Calculated properties

Compound & Symmetry & Case & Method & Remark & Calculated bandgap energy [eV] & measured \\
\hline
potassium nickel selenide (KNi2Se2) & I4/mmm, No. 139 & 12 GPa & HISS & doubtful: it relaxed to a cell whose proportions differ from the given one's by over 8% & 0.00 & KNi2Se2 (I4/mmm) at ambient pressure: band gap = 0 eV (metallic, no gap) \\
Mg-Y-Sc-Ir compound Mg4YSc3Ir2 & Amm2, No. 38 & (010) biaxial strain, ε = -0.75% & HSE06 & - & 0.00 & - \\
calcium lanthanum oxide (CaLa2O4) & Fd-3m, No. 227 & - & HSE06 & - & 5.27 & - \\
Li2In & I4/mmm & on the lattice of Mg2In & rev-vdW-DF2 & - & 0.00 & - \\
beryllium oxide & P6_3/m, No. 176 & 1.5 GPa & DD-r²SCANH & - & 10.30 & BeO (P63mc) at ambient pressure: band gap = 10.59 eV (ground-state structure, not zinc-blende; at Γ) \\
tellurium & P3_121, No. 152 & 0.5 GPa & TASK & - & 0.62 & Te (P3221) at ambient pressure: band gap = 0.33 eV \\
LaSe2 & Pma2 & - & HSE06 & - & 0.65 & LaSe2 (P21/c): band gap = 1.06 eV (film, optical transmission) \\
AgH4MoNS4 & I-4, No. 82 & - & B1WC & - & 2.26 & - \\
ordered AlP0.5As0.25Sb0.25 & R3m, No. 160 & 4 GPa & r²SCAN0 & - & 1.48 & - \\
MgZnSSe & R3m & +1.5% biaxial strain in the (10-10) plane & HSEsol & - & 2.45 & - \\
Hf2Sn2Se5S3 & Cm & - & r²SCAN+D3(BJ) & - & 1.01 & - \\
D019 Ni3Sn & - & (0001) biaxial strain, ε = +0.8% & PBEsol & - & 0.00 & unstrained Ni3Sn (P63/mmc): band gap = 0 eV (metallic, no gap) \\
zinc-blende GaN & F-43m & at 12 GPa & HSE06 & - & 3.45 & GaN (sphalerite, F-43m) at ambient pressure: band gap = 3.27 eV \\
BrHIIn & R3m, No. 160 & using the YHBrI cell parameters & rVV10 & - & 0.00 & - \\
calcium magnesium selenide (CaMg2Se3) & P-3m1, No. 164 & using the CaMg2S3 cell parameters & TASK & - & 3.32 & - \\
Zr-Pd compound ZrPd8 & I4/mmm, No. 139 & - & HSE06 & - & 0.00 & - \\